First-principles data

Compound  Space group  Theory  Result  measured
NaNbO3 (sodium niobate)  Cc  r²SCAN  volume per atom 15 Å³ per atom  NaNbO3 (Pbcm): volume = 11.92 Å³/atom (diffraction)
Ca3Rh4Ge13  Pm-3n  r²SCAN  net spin moment 0.0 μB/atom  -